Calculated properties

When ordered InP₀.₅Sb₀.₅ (P3̄m1, #164) is calculated with PBEsol, the calculated band gap is 0.0 eV. When TiNbMo2N4 (P-6m2) is calculated with HSE06, the calculated band gap is 0.0 eV. When Mg₂PdAu₈ (C2/m, #12) is calculated with HISS, the calculated band gap is 0.0 eV. We ran HSE06 on Ca2LaYAl4Si4 (C2/m) and found that its calculated band gap is 0.0 eV. We ran PBEsol on a thin film exposing the (110) face of MgTaPt₂ (~12 Å thick, outermost Mg replaced by Zn) and found that its calculated band gap is 0.0 eV. We ran SG4 on the (001) surface of CsHg2GaSe4 (I222) (9.1 Å film) and found that its calculated band gap is 1.8 eV. We ran r2SCAN on a thin film exposing the (112̄0) face of Pt₂Ag (approximately 12 Å thick, {110} in cubic notation, with lithium replacing the outermost silver) and found that its calculated band gap is 0.0 eV. We ran HSEsol on the (100) face of TiB (titanium monoboride) (Cmcm, #63) (4.9-Å-thick slab) and found that its calculated band gap is 0.0 eV. When bulk TiB (Pnma) is measured, the band gap is 0 eV (a metal, no gap). We ran PBEsol on the (100) face of YbCu₂Si₂ (I4/mmm, #139) (7.8-Å-thick slab) and found that its calculated band gap is 0.0 eV. When bulk YbCu2Si2 (I4/mmm) is measured, the band gap is 0 eV (a metal, no gap). When the (100) surface of In2SeS (Pmn21) (10.1 Å film) is calculated with PBEsol, the calculated band gap is 1.0 eV. When the (100) face of Y₅SiSe₅ (C2/m, #12) (6.1-Å-thick slab) is calculated with HSE12, the calculated band gap is 0.0 eV. When the (010) surface of Ca2SiS4 (Fddd) (11.9 Å film) is calculated with HSE03, the calculated band gap is 3.5 eV. When δ-molybdenum monocarbide is calculated with LDA, the calculated band gap is 0.0 eV. Measurements on MoC (Fm-3m) find a band gap of 0 eV (NaCl type, a metal, no gap). When the (0001) face of Sr₃IrN₃ (P6₃/m, #176) (7.9-Å-thick slab) is calculated with r2SCAN, the calculated band gap is 0.0 eV. We ran HSE06 on the (010) surface of Ti2TaMo6 (C2/m) (19.8 Å film) and found that its calculated band gap is 0.0 eV. We ran PBEsol+DMFT on the (101) face of Fe₂Co₄CGe₂ (I4/mmm, #139) (4.1-Å-thick slab) and found that its calculated band gap is 0.0 eV. When the (010) face of Ca₂VO₄ (Pbam, #55) (9.2-Å-thick slab) is calculated with PBEsol, the calculated band gap is 0.5 eV. We ran HSE06 on Bi₂AsS₂ (C2/m, #12) and found that its calculated band gap is 0.8 eV. When the (110) surface of Sc2PtPd (Fm-3m) (9.2 Å film) is calculated with PBEsol, the calculated band gap is 0.0 eV. When BeSnPSb (Cc, #9) is calculated with HSE06, the calculated band gap is 0.7 eV. We ran LDA on the (001) surface of BaCuAs (P213) (16.5 Å film) and found that its calculated band gap is 0.7 eV. When the (112̄0) face of SrMgPdAg (R3m, #160) (9.2-Å-thick slab) is calculated with HSE06, the calculated band gap is 0.0 eV. We ran HISS on the (110) surface of Co3In2O8 (C2/m) (4.9 Å film) and found that its calculated band gap is 1.8 eV. When the (010) face of Ti₆MoCo₅ (Cmmm, #65) (6.3-Å-thick slab) is calculated with r2SCAN+rVV10, the calculated band gap is 0.0 eV. We ran HISS on the (10-10) surface of Zn2Al7 (P-31m) (12.7 Å film) and found that its calculated band gap is 0.0 eV. When Ti₅Mo₃ (P4/mmm, #123) is calculated with HSE06, the calculated band gap is 0.0 eV. In experiments on Ti0.625Mo0.375 (alloy, bcc, Im-3m), the band gap is 0 eV (a metal, no gap). We ran HSE06 on ordered Y₂Ni₄Al₀.₅Ga₀.₅Ge₃ (I4̄2m, #121) and found that its calculated band gap is 0.0 eV. When the (100) face of ordered Cd₀.₂Zn₀.₈Te (I4̄, #82) (4.9-Å-thick slab) is calculated with HSE06, the calculated band gap is 2.7 eV. When the (0001) face of FeCo₄ (R3̄m, #166) (8.0-Å-thick slab) is calculated with r2SCAN, the calculated band gap is 0.0 eV. When the (100) face of KNaLaNbO₅ (P4/nmm, #129) (8.6-Å-thick slab) is calculated with HSE12s, the calculated band gap is 4.3 eV. We ran HSE06 on ordered In₀.₅Al₀.₅As₀.₅Sb₀.₅ (P3m1, #156) and found that its calculated band gap is 0.6 eV. We ran MS-PBEl on the (010) face of AgHg₂InS₄ (Cm, #8) (4.1-Å-thick slab) and found that its calculated band gap is 2.1 eV.